formula & space group & method & remark & mean atomic volume [Å^3/atom] & measured \\
\hline
Ge5C3 & P-43m & revPBE & - & 15.0 & - \\
niobium arsenide (NbAs) & I4_1md & DFT-PBE & - & 17.9 & volume 17.39 Å³/atom (diffraction) \\
Ti2GeSi3 & C2 & DFT-PBE & - & 14.7 & - \\
TiZrHfPb3O9 & Cm & SevenNet-0 (machine-learned potential) & - & 14.2 & - \\
Zn3SiSe & P3m1 & DFT (LDA) & - & 18.1 & - \\
HfSnSiGeO8 & I-4m2 & MACE-MPA-0 (machine-learned potential) & - & 11.4 & - \\
AlIn2N2As & Cm & DFT-r2SCAN & - & 17.5 & - \\
WMnAs & P4/nmm & MACE-MPA-0 (machine-learned potential) & - & 14.2 & - \\
potassium triselenide (K2Se3) & Cmc2_1 & PET-MAD-S 1.6 (machine-learned potential) & - & 31.1 & volume 30.89 Å³/atom (diffraction) \\
Al4Ag & C2/m & PET-MAD-S 1.6 (machine-learned potential) & - & 16.2 & - \\
HfPtSSe3 & Pm & MACE-MPA-0+D3(BJ) (machine-learned potential) & - & 21.7 & - \\
ordered ZrS0.5Se1.5 & Cm & MACE-MPA-0+D3(BJ) (machine-learned potential) & - & 24.0 & - \\
Lu3GaO6 & R3 & DFT-PBEsol & - & 12.2 & - \\
Rb4MoS4 & P-43m & PET-OMat-S (machine-learned potential) & - & 34.4 & - \\
In4Au & Ccce & SevenNet-0 (machine-learned potential) & - & 25.6 & - \\
Ga4InAlN6 & Cm & DFT-PBE & - & 12.2 & - \\
KBa3 & P63/mmc & RPBE & - & 60.8 & - \\
GaIn2AlTe4 & I222 & DFT (LDA) & - & 26.9 & - \\
KAgSb2S4 & C2 & PET-OMAD-S (machine-learned potential) & - & 26.1 & - \\
zirconia (ZrO2) & Pnma & rigid-ion Morse (force field) & - & 22.0 & ZrO2 (P21/c): volume 11.88 Å³/atom (diffraction) \\
ordered Hf0.25Zr0.75O2 & P1 & MACE-MPA-0+D3(BJ) (machine-learned potential) & - & 11.5 & - \\
Co2PtNiSi4 & Pm & PET-OMat-S (machine-learned potential) & - & 12.8 & - \\
InTi2N3 & P-3m1 & DFT-PBEsol & - & 10.4 & - \\
H2Zn4AsPO10 & P1 & DFT-PBE & - & 11.4 & - \\
matteuccite (NaH3SO5) & - & DFT-PBEsol & - & 10.8 & volume 10.83 Å³/atom (diffraction) \\
CoNi2Si6 & Immm & MACE-MPA-0 (machine-learned potential) & - & 13.2 & - \\
Al3ScYN5 & Imm2 & SevenNet-l3i5+D3(BJ) (machine-learned potential) & - & 10.3 & - \\
Co3Mn & Pmmm & MEAM (force field) & - & 11.2 & - \\
tantalum carbide (TaC) & Amm2 & PET-MAD-S 1.6 (machine-learned potential) & - & 11.6 & TaC (Fm-3m): volume 11.04 Å³/atom (diffraction) \\
TiTa2C3 & P-3m1 & DFT-PBE & - & 10.9 & - \\
InAgRb2Br5Cl & I4mm & revPBE+D3(BJ) & - & 32.5 & - \\
vanadium dioxide(R) & - & PET-OMat-S (machine-learned potential) & doubtful: it relaxed to a cell whose proportions differ from the given one's by over 8% & 10.3 & volume 9.77 Å³/atom (diffraction) \\